At the DFT (PBE) level, a two-dimensional structure of manganese phosphorus triselenide (remark: not the ground state) shows a total magnetic moment per atom of 0.99 Bohr magnetons per atom. According to DFT-LDA, manganese bismuth (space group P63/mmc) has a total magnetic moment per atom of 1.63 Bohr magnetons per atom. Experimentally, MnBi (P63/mmc) has a saturation moment per atom of 1.98 μB (0 K). According to HSEsol, Ti2HfVO8 (space group Pm) has a total magnetic moment per atom of 0.08 Bohr magnetons per atom. According to revTPSS, inverse Heusler Mn2RuSi (remark: doubtful) has a total magnetic moment per atom of 0.50 Bohr magnetons per atom. According to DFT (PBEsol), tetragonal perovskite SRO (space group I4/mcm) has a total magnetic moment per atom of 0.36 Bohr magnetons per atom. When SrRuO3 (Pnma) is measured, the net moment is 0.324 μB/atom (roughly, extrapolated to 0 K, by SQUID magnetometry, on a single crystal). At the DFT (PBE) level, a sheet of NiTiCl6 (space group R3) (2 layers) shows a total magnetic moment per atom of 0.25 Bohr magnetons per atom. According to DFT (PBEsol), Co3Mn (space group Pm-3m) (remark: doubtful) has a total magnetic moment per atom of 0.33 Bohr magnetons per atom. In the lab, Co0.75Mn0.25 (alloy, Fm-3m) shows a saturation moment per atom of 0.5 μB (magnetisation). According to DFT (PBEsol), a (100) film of CrO2 (about 9 Å thick, with S for the outermost O) has a total magnetic moment per atom of 0.67 Bohr magnetons per atom. At the r2SCAN meta-GGA level, the (001) HfSe4V surface (space group P21/c) (11.9 Å thick) shows a total magnetic moment per atom of 0.17 Bohr magnetons per atom. At the DFT (PBEsol) level, the (110) CrN2Ti surface (space group P4/mmm) (8.3 Å thick) shows a total magnetic moment per atom of 0.65 Bohr magnetons per atom. According to DFT-LDA, AsCo3Mn3PSb (space group P-6) has a total magnetic moment per atom of 1.03 Bohr magnetons per atom. At the DFT (PBEsol) level, the (101) diiron boride surface (space group I4/mcm) (4.8 Å thick) shows a total magnetic moment per atom of 1.36 Bohr magnetons per atom. At the PBE0 level, thortveitite-type manganese pyrophosphate (remark: not the ground state) shows a total magnetic moment per atom of 0.91 Bohr magnetons per atom. According to DFT (PBEsol), the (110) Co2Mo2Ni surface (space group I4/mmm) (3.7 Å thick) has a total magnetic moment per atom of 0.73 Bohr magnetons per atom. According to DFT (PBE), the (11-20) FeNi surface (space group R-3m) (3.8 Å thick) has a total magnetic moment per atom of 1.79 Bohr magnetons per atom. According to DFT (PBE), the (100) CaMnSi surface (space group P4/nmm) (3.9 Å thick) has a total magnetic moment per atom of 1.11 Bohr magnetons per atom. At the DFT (PBEsol) level, the (110) Heusler MnNi2Sb surface (6.3 Å thick) shows a total magnetic moment per atom of 1.06 Bohr magnetons per atom. At the DFT (PBE) level, Fe2Ru (space group Fmmm) shows a total magnetic moment per atom of 1.88 Bohr magnetons per atom. According to r²SCAN+rVV10, the (001) surface of Fe4Co (space group I4/mmm) (7.1 Å film) has a total magnetic moment per atom of 2.75 Bohr magnetons per atom. At the DFT (PBE) level, HfTe6VZr (space group Cm) shows a total magnetic moment per atom of 0.18 Bohr magnetons per atom. At the revPBE level, the (101) CsMn2P2 surface (space group I4/mmm) (3.6 Å thick) shows a total magnetic moment per atom of 1.31 Bohr magnetons per atom. At the PBE+rVV10L level, a (100)-oriented film of manganese aluminum germanide (~10 Å thick) shows a total magnetic moment per atom of 0.79 Bohr magnetons per atom. At the DFT-LDA level, the (010) MnNiP surface (space group Pnma) (6.9 Å thick) shows a total magnetic moment per atom of 0.71 Bohr magnetons per atom. According to DFT (PBE), the (100) surface of EuAl4 (space group I4/mmm) (4.3 Å film) has a total magnetic moment per atom of 1.50 Bohr magnetons per atom.